{"compound": "ideal beta-cristobalite SiO₂", "system": "uniaxial strain ε = +2.4% along [001]", "measured": "unstrained SiO2 (phase not stated): band gap = 9.0 eV (300 K)", "method": "DFT (LDA)", "calculated E_gap [eV]": 5.19}
{"compound": "GeS₂", "space_group": "P6₃/mmc", "measured": "GeS2 (I-42d): volume = 22.88 Å³/atom (diffraction)", "method": "DFT (LDA)", "mean atomic volume [A^3/atom]": 17.4}
{"compound": "InAlO₃", "space_group": "R3m", "method": "DFT-PBEsol", "static dielectric constant": 10.2}
{"compound": "4H-SiC", "system": "ε_biax = -1.5% in the (0001) plane", "measured": "unstrained SiC (4H, P63mc): band gap = 3.26 eV (300 K)", "method": "GW (G0W0 from PBEsol)", "calculated E_gap [eV]": 3.01}
{"compound": "Sr₂HgB₂O₆", "space_group": "R-3m", "system": "ε_biax = -2% in the (0001) plane", "method": "DFT-PBE", "conduction-band effective mass [m_e]": 0.36}
{"compound": "TaW", "space_group": "Cmmm", "system": "uniaxial strain ε = -3% along [100]", "method": "PET-OMAD-S (machine-learned potential)", "lowest q = 0 optical phonon frequency ν_opt (minus sign if imaginary) [cm^-1]": 127.8}
{"compound": "MnPTe3", "space_group": "C2", "method": "rev-vdW-DF2", "E_form [eV per atom]": 0.00}
{"compound": "ordered Si₀.₅Ge₀.₅", "space_group": "P3m1", "system": "ε_biax = +1.5% in the (11-20) plane", "method": "DFT (LDA)", "calculated lowest direct band-gap energy E_dir [eV]": 0.640}
{"compound": "IrCo₂NiAl₄", "space_group": "Pmmm", "system": "ε_biax = -0.75% in the (001) plane", "method": "DFT-PBEsol", "density of states within about 0.2 eV of the Fermi energy [states/eV per atom]": 0.467, "spin polarization near the Fermi level [%]": 11.58, "maximum atom-resolved spin moment [Bohr magnetons]": 0.238, "total energy per atom referenced to zero strain [meV per atom]": 1.025, "average in-plane stress (tensile positive) [GPa]": -1.495}
{"compound": "CuZn₂GaS₄", "space_group": "I-42m", "measured": "volume = 19.03 Å³/atom (299 K, diffraction)", "method": "DFT-PBEsol", "mean atomic volume [A^3/atom]": 18.9}
{"compound": "ordered PbHf₀.₅Zr₀.₅O₃", "space_group": "P4/mmm", "method": "DFT-r2SCAN", "mean atomic volume [A^3/atom]": 14.3}
{"compound": "beta-NiMn", "method": "DFT (LDA)", "density of states within about 0.2 eV of the Fermi energy [states/eV per atom]": 0.936, "average Fermi velocity [10⁵ m/s]": 3.038, "spin polarization near the Fermi level [%]": -44.99, "maximum atom-resolved spin moment [Bohr magnetons]": 3.242}
{"compound": "GaAlO₃", "space_group": "Cm", "measured": "GaAlO3 (alloy, R-3c): band gap = 6.45 eV (film, XPS energy-loss onset)", "method": "HSE06@PBE", "calculated E_gap [eV]": 5.06}
{"compound": "CsKMnF5", "space_group": "C2/m", "method": "PBE+U", "cell length a [Å]": 14.18, "length of lattice vector b [Å]": 6.050, "cell parameter along the c axis [Å]": 7.918, "angle between the a and c axes of the conventional cell [degrees]": 120.2}
{"compound": "FePb₂TaO₆", "space_group": "Pmna", "method": "rSCAN", "remark": "not the ground state; doubtful: it includes the strain energy of another functional's geometry", "relative energy vs. C2/m ordering [meV per atom]": 5.969}
{"compound": "Au4InBi", "space_group": "R3", "method": "PET-MAD-S 1.6 (machine-learned potential)", "remark": "without LO-TO splitting", "highest optical phonon frequency at Γ [cm^-1]": 164}
{"compound": "ordered Sn₀.₅Si₀.₅O₂", "space_group": "P6₃", "method": "DFT-PBE", "E_form [eV per atom]": -2.03}
{"compound": "Heusler LiAg₂In", "method": "DFT (LDA)", "density of states within about 0.2 eV of the Fermi energy [states/eV per atom]": 0.274, "average Fermi velocity [10⁵ m/s]": 12.54}
{"compound": "HfSn₂SiO₈", "space_group": "Cmm2", "method": "SevenNet-l3i5+D3(BJ) (machine-learned potential)", "bulk modulus K [GPa]": 216}
{"compound": "GaAlAs2", "space_group": "P3m1", "system": "-1.6% biaxial strain in the (0001) plane", "method": "DFT-PBEsol", "lowest q = 0 optical phonon frequency ν_opt (minus sign if imaginary) [cm^-1]": 58.68}
{"compound": "Sn2SSe", "space_group": "R-3m", "method": "PET-OMat-S (machine-learned potential)", "bulk modulus K [GPa]": 51}
{"compound": "ZnSe", "system": "uniaxial strain ε = -2.4% along [110]", "method": "MACE-MPA-0 (machine-learned potential)", "total energy per atom referenced to zero strain [meV per atom]": 3.232, "uniaxial stress (+ tensile, − compressive) [GPa]": -1.835}
{"compound": "LiFeC₂O₆", "space_group": "R32", "method": "PET-OMat-S (machine-learned potential)", "mean atomic volume [A^3/atom]": 10.1}
{"compound": "HfSi4C5", "space_group": "P3m1", "method": "DFT-r2SCAN", "mean atomic volume [A^3/atom]": 11.4}
{"compound": "perovskite-type RbNbO₃", "space_group": "Amm2", "system": "ε_biax = +2% in the (001) plane", "measured": "RbNbO3 (orthorhombic perovskite, Amm2): a = 3.994, b = 5.822, c = 5.865 Å (single crystal, 293 K, single-crystal XRD, on the paper's own axes)", "method": "DFT-PBEsol", "cell length a [Å]": 4.064, "length of lattice vector b [Å]": 5.910, "cell parameter along the c axis [Å]": 5.765, "ρ [g/cc]": 5.429, "average distance from each atom to its closest neighbor [Å]": 2.084, "d_min(Nb–first shell) [Å]": 1.865}
{"compound": "HfGeO₄", "space_group": "Cmmm", "measured": "HfGeO4 (I41/a): bulk modulus = 242 GPa", "method": "SevenNet-l3i5 (machine-learned potential)", "bulk modulus K [GPa]": 210}
{"compound": "Pd2Ag", "space_group": "Cmcm", "system": "at 8 GPa", "method": "vdW-DF-C09", "density of states within about 0.2 eV of the Fermi energy [states/eV per atom]": 0.854}
{"compound": "Ba₂FeNbO₆", "space_group": "P4/mmm", "system": "ε_biax = +0.8% in the (110) plane", "method": "CHGNet 0.3.0 (machine-learned potential)", "total energy per atom referenced to zero strain [meV per atom]": 1.083, "average in-plane stress (tensile positive) [GPa]": 1.541}
{"compound": "ordered Hg₀.₂₅Zn₀.₇₅Se₀.₅Te₀.₅", "space_group": "P3m1", "system": "ε_biax = +1.5% in the (0001) plane", "method": "PET-OMAD-S (machine-learned potential)", "mean atomic volume [A^3/atom]": 27.2}
{"compound": "ordered Mg₀.₄Zn₀.₆O", "space_group": "Cm", "system": "ε_biax = -0.5% in the (001) plane", "method": "DFT-r2SCAN", "conduction-band effective mass [m_e]": 0.28}
{"compound": "MgTi₂O₅", "space_group": "Pmmn", "method": "AM05", "relative energy vs. the Cmcm polymorph [meV per atom]": 130.4}
{"compound": "Mo", "method": "DFT-PBE", "density of states within about 0.2 eV of the Fermi energy [states/eV per atom]": 0.635, "average Fermi velocity [10⁵ m/s]": 7.661}